Calculated properties

Calculations on Cs2Na2HfTe4 [C222] with rev-vdW-DF2 (remark: doubtful) yield an electron band mass of 1.22 m_0.
With PET-OMAD-S (machine-learned potential), we obtain for IrZnCuGa [F-43m] (remark: doubtful: the cell is unstable against strain in DFT) an elastic modulus C11 of 161.0 GPa, an elastic modulus C12 of 176.6 GPa and an elastic modulus C44 of 87.03 GPa.
With DFT-PBEsol, we obtain for TaAu3 [P6_3/mmc] (in the TaRh3 lattice) a room-temperature resistivity of 49 μΩ·cm.
With PET-OMAD-S (machine-learned potential), we obtain for Cs2LiRhBr6 [P-3m1] a compression modulus of 11 GPa.
Calculations on ordered GeS1.5Se0.5 [P-3m1] with r2SCAN+D3(BJ) yield a computed smallest direct gap of 0.760 eV.
Calculations on Cu2GeS2Se [Imm2] with DFT-HSE06 yield an average volume per atom of 20 Å^3/atom.
Calculations on Si2CN4 [Aea2] (-1.2% axial strain in the [100] direction) with DFT-HSE06 yield an average volume per atom of 13 Å^3/atom.
Calculations on Ti2ZrS3Se3 [P3m1] (pressure: 2 GPa) with DFT-r2SCAN yield a computed E_gap of 0.0 eV.
With evGW0@r2SCAN, we obtain for LiY2AuO2Te2 [P-4m2] a computed smallest direct gap of 2.280 eV.
Calculations on B4N2AsP [Pm] with optPBE-vdW yield an average volume per atom of 9 Å^3/atom.
Calculations on BaCaZnMg [F-43m] with DFT-PBEsol (remark: doubtful) yield a total EPC strength λ of 0.504.
With SevenNet-l3i5 (machine-learned potential), we obtain for RuCo3 [R-3m] (remark: without LO-TO splitting) a highest-frequency Γ mode without LO–TO splitting of 278 cm^-1.
With TM, we obtain for W3Al4 [I4/mmm] an average volume per atom of 15 Å^3/atom.
Calculations on ZrTa2MoB4 [Pmm2] with PET-MAD-S 1.6 (machine-learned potential) yield an average volume per atom of 11 Å^3/atom.
With DFT-r2SCAN, we obtain for Nb2VCu [Ama2] a density of electronic states g(E) within roughly 0.2 eV on either side of the Fermi level of 0.929 states/eV per atom, an electron spin polarization in an energy window around E_F of 36.05 % and a maximum spin magnetic moment on a single atom of 1.068 μ_B.
With DFT-r2SCAN, we obtain for Zr2Hf3Ir [R-3m] an average volume per atom of 21 Å^3/atom.
Calculations on KNaCa2Cl2Br4 [Amm2] with DFT-r2SCAN yield an E_form of -2.3 eV per atom.
Calculations on L12 CoPt3 (under biaxial strain of +3% in the (001) plane) with MEAM (force field) yield an average volume per atom of 15 Å^3/atom. Experimentally, unstrained CoPt3 (Pm-3m) has a volume of 14.06 Å³/atom (diffraction).
With DFT-r2SCAN, we obtain for BiSbO3 [Pna2_1] (+1.5% axial strain in the [100] direction) an average volume per atom of 18 Å^3/atom.
With DFT (LDA), we obtain for CsGaSe2 [C2/c] an average volume per atom of 31 Å^3/atom.
With DFT-HSE06, we obtain for Zr2CdZn6 [P6/mmm] a computed E_gap of 0.0 eV.
Calculations on Hf2Ti2SSe7 [P3m1] ((0001) biaxial strain, ε_∥ = +2%, ε_⊥ = 0) with rVV10 yield a density of electronic states g(E) within roughly 0.4 eV on either side of the Fermi level of 0.329 states/eV per atom, an E(ε) − E(0) of 7.584 meV atom⁻¹ and a direction-averaged in-plane stress σ_ip (positive for tension) of 2.475 GPa.
Calculations on Rb2KI3 [P-3m1] with WC yield a computed smallest direct gap of 3.846 eV.
Calculations on Cs3Au3P2 [R-3m] with PET-OMat-S (machine-learned potential) yield an E_form of -0.6 eV per atom.
With r2SCAN+D3(BJ), we obtain for TaS2IBr [P-1] an average volume per atom of 27 Å^3/atom.
With DD-RSH-CAM, we obtain for KCaP [P4/nmm] a computed smallest direct gap of 2.909 eV.
Calculations on Mg3AuAg2 [P4/mmm] with DFT-PBEsol yield an elastic modulus C33 of 98.49 GPa, an elastic modulus C44 of 60.26 GPa, a Drude plasma energy ħω_p averaged over directions of 7.902 eV, an ab-plane unscreened plasma frequency of 8.024 eV, an ω_p ∥ c of 7.651 eV and a bulk resistivity × MFP, directional mean of 9.942 10⁻¹⁶ Ω m².
With SOGGA, we obtain for ScIn2N3 [P-3m1] (remark: without LO-TO splitting) a highest-frequency Γ mode without LO–TO splitting of 587 cm^-1.
Calculations on HP-Bi2O3 [P31c] (+1.6% biaxial strain in the (10-10) plane, other dimensions held) with DFT-r2SCAN yield an average nearest-neighbor distance ⟨d_NN⟩ of 2.118 Å, a minimum first-shell distance around Bi of 2.109 Å and a maximum first-shell Bi–neighbour separation r_max of 2.452 Å.
Calculations on Ni2Sn3 [P-3m1] with DFT-PBEsol (remark: without LO-TO splitting) yield a highest-frequency Γ mode without LO–TO splitting of 172 cm^-1.
With rVV10, we obtain for Freon 31 [P2_1] (pressure: 2 GPa) (remark: without LO-TO splitting) a highest-frequency Γ mode without LO–TO splitting of 3149 cm^-1.
With DFT (LDA), we obtain for LiNbOsSi [F-43m] a longitudinal wave velocity of the polycrystalline aggregate of 5.979 km s⁻¹, a polycrystalline transverse sound velocity of 3.184 km s⁻¹ and a Debye temperature (elastic) of 444.3 K.